Calculated properties

Crystal, Symmetry, lab value, Functional, Result
titanium(IV) oxide, Pnma, "TiO2 (anatase, I41/amd): smallest direct gap 3.5 eV; TiO2 (phase not stated): band gap 3.2 eV", HSE06 hybrid DFT, calculated minimum direct band gap 3.80 eV; calculated band gap including spin-orbit coupling 3.80 eV
C2H6ONCl, P2_1/m, -, r²SCAN+rVV10, calculated minimum direct band gap 4.89 eV
Ca2ZrTiN4, P2/m, -, HSE06 hybrid DFT, calculated minimum direct band gap 1.06 eV; calculated band gap including spin-orbit coupling 1.06 eV
Rb6AuBr2Cl3, C2/m, -, HSE06 hybrid DFT, calculated minimum direct band gap 4.07 eV; calculated band gap including spin-orbit coupling 3.99 eV; calculated smallest direct gap including spin–orbit coupling (SOC) 3.99 eV
Mg4GeSe6, Cc, -, HSE06 hybrid DFT, calculated minimum direct band gap 2.04 eV; calculated band gap including spin-orbit coupling 2.02 eV
CrBeCs2Se4, Fddd, -, HSE06 hybrid DFT, calculated minimum direct band gap 1.51 eV
Cs4AsH, C2/c, -, HSE06 hybrid DFT, calculated minimum direct band gap 1.32 eV; calculated band gap including spin-orbit coupling 1.21 eV
ThRbSe2Cl, P2_1/m, -, HSE06 hybrid DFT, calculated minimum direct band gap 3.26 eV; calculated band gap including spin-orbit coupling 3.17 eV; calculated smallest direct gap including spin–orbit coupling (SOC) 3.17 eV
SrPtP, Pmc21, -, r2SCAN meta-GGA, calculated minimum direct band gap 0.22 eV; calculated band gap including spin-orbit coupling 0.00 eV
Ca3Na2Cl8, C2/m, -, HSE06 hybrid DFT, calculated minimum direct band gap 6.86 eV; calculated band gap including spin-orbit coupling 6.85 eV
rocksalt calcium monoselenide, -, "smallest direct gap 4.9 eV, band gap 3.85 eV", HSE06 hybrid DFT, calculated minimum direct band gap 4.01 eV; calculated band gap including spin-orbit coupling 2.82 eV; calculated smallest direct gap including spin–orbit coupling (SOC) 3.89 eV
Ni2CrO5B ludwigite, -, -, HSE06 hybrid DFT, calculated minimum direct band gap 4.62 eV
Mn3BiO8, P4_332, -, r²SCAN+U, calculated minimum direct band gap 1.19 eV; calculated band gap including spin-orbit coupling 0.99 eV
TlCsGeI4, I4mm, -, HSE06 hybrid DFT, calculated minimum direct band gap 1.24 eV; calculated band gap including spin-orbit coupling 1.10 eV; calculated smallest direct gap including spin–orbit coupling (SOC) 1.10 eV
stannous orthophosphate, C2/c, -, HSE06 hybrid DFT, calculated minimum direct band gap 3.84 eV; calculated band gap including spin-orbit coupling 3.37 eV; calculated smallest direct gap including spin–orbit coupling (SOC) 3.82 eV
tungstia, P2_1/c, "WO3 (monoclinic, P21/c): band gap 2.8 eV; WO3 (phase not stated): band gap 2.7 eV (indirect, approximate)", GW (G0W0 from r²SCAN), calculated minimum direct band gap 3.29 eV; quasiparticle weight at the valence band maximum 0.73; Z_CBM 0.79; calculated band gap including spin-orbit coupling 3.24 eV; calculated smallest direct gap including spin–orbit coupling (SOC) 3.24 eV
CuPbCa2F8, P-1, -, HSE06 hybrid DFT, calculated minimum direct band gap 4.03 eV; calculated band gap including spin-orbit coupling 3.91 eV
MgCuP, P-62m, -, HSE06 hybrid DFT, calculated minimum direct band gap 1.09 eV; calculated band gap including spin-orbit coupling 0.20 eV; calculated smallest direct gap including spin–orbit coupling (SOC) 1.09 eV
Heusler SnHfRu2, Fm-3m, -, HSE06 hybrid DFT, calculated minimum direct band gap 0.40 eV; calculated band gap including spin-orbit coupling 0.33 eV; calculated smallest direct gap including spin–orbit coupling (SOC) 0.37 eV
CoMgSr3O6, C2/c, -, HSE06 hybrid DFT, calculated minimum direct band gap 3.20 eV
Sr3RuO6, P21/c, -, HSE06 hybrid DFT, calculated minimum direct band gap 1.31 eV
USrK2Cl8, P2/m, -, HSE06 hybrid DFT, calculated minimum direct band gap 3.19 eV
TlRbCsBr3, P2_1/m, -, HSE06 hybrid DFT, calculated minimum direct band gap 4.19 eV; calculated band gap including spin-orbit coupling 3.90 eV; calculated smallest direct gap including spin–orbit coupling (SOC) 4.00 eV
Li2Cs2SiS4, P-1, -, r²SCAN+rVV10, calculated minimum direct band gap 3.76 eV